Cu5Pt2Mn (space group #55) / HISS / electronic DOS in a window of about ±0.4 eV centered on the Fermi energy: 0.178 states/eV per atom / largest on-site spin moment: 4.424 μB
ordered CdSe0.4Te0.6 (space group #44), (1 0 0) surface plane, d_slab = 9.0 Å / HSE06 hybrid DFT / calculated minimum vertical band gap: 2.175 eV
Cu2Sb-type MnAlGe (space group P4/nmm), Cr substituting for Mn, 1 in 8 / DFT-LDA (remark: doubtful: it includes the strain energy of another functional's geometry) / substitutional energy: 0.13 eV
Cu5Co2 (space group #139), (1 1 0) surface plane, d_slab = 8.8 Å / r2SCAN+rVV10 (remark: doubtful: it includes the strain energy of another functional's geometry) / γ_surf: 2.25 J/m²
nickel tungstate (space group #13) / HLE16 (remark: not the ground state) / largest on-site spin moment: 1.520 μB; vs experimental value: ordered moment = 2.25 μB (single crystal, for Ni, single-crystal neutron diffraction)
AgCuNi2Co2Al2 (space group #65) / HSE06 hybrid DFT / calculated VBM–CBM gap: 0.00 eV
Ga6Au6NiCo2 (space group #146) / DFT (PBEsol) / ΔE_f: -0.11 eV per atom
AlYCO (space group #186), neutral O vacancy defect, 32-site supercell, all Δμ = 0 relative to the elemental phases / r2SCAN meta-GGA / E_form: 6.55 eV
In4La3Mg2 (space group #12), (0 1 0) surface plane, d_slab = 7.4 Å / r2SCAN+D3(BJ) (remark: doubtful: it includes the strain energy of another functional's geometry) / γ_surf: 1.14 J/m²
Al2Pd7Sr3 (space group #12), neutral Pd-on-Al antisite defect, 36 atoms/cell / r2SCAN meta-GGA / mean outward NN displacement Δr around the defect: 0.134 angstrom / displacement d_max of the most displaced host atom: 0.195 angstrom
SnAg2 (space group #139), (1 0 0) surface plane, d_slab = 3.6 Å / HISS+SOC (remark: doubtful: it includes the strain energy of another functional's geometry) / γ_surf: 0.69 J/m²
CoCeGe3, (100)-oriented slab, approximately 11 Å thick, with Y on the outermost Ce sites / DFT (PBEsol) (remark: doubtful) / electronic DOS in a window of about ±0.2 eV centered on the Fermi energy: 1.019 states/eV per atom / degree of spin polarisation around E_F: 33.36 %
PtTeSe4 (space group #2), 2D sheet, thickness of 3 layers / optB88-vdW (remark: doubtful: the gap is so narrow that the bands may be inverted) / CBM effective mass: 0.44 m_e
CoHf3 (space group #63), neutral Co vacancy defect, 24 atoms/cell / HSE06 hybrid DFT / electronic DOS in a window of about ±0.4 eV centered on the Fermi energy: 0.883 states/eV per atom
Cu2RhMg3 (space group #123) / PET-OMAD-S (machine-learned potential) / elastic constant C44: 63.66 GPa / Voigt-Reuss-Hill Poisson ratio ν_VRH: 0.289 / longitudinal wave velocity of the polycrystalline aggregate: 4.951 km s⁻¹ / transverse acoustic velocity v_T in polycrystalline form: 2.699 km s⁻¹ / Θ_D (elastic): 363.9 K
BiAuPd14 (space group #123), neutral Pd vacancy defect (site 1 of 5), 32-site supercell, all Δμ = 0 relative to the elemental phases / HSE06 hybrid DFT (remark: doubtful: it includes the strain energy of another functional's geometry) / E_form: 1.20 eV